DFT results

| compound | space group | method | B0 [GPa] | experimental value |
|---|---|---|---|---|
| ZrS2 | P6_3mc | HSE06+D3(BJ) | 46 | ZrS2 (P-3m1): bulk modulus 32.7 GPa (powder, synchrotron XRD without pressure medium) |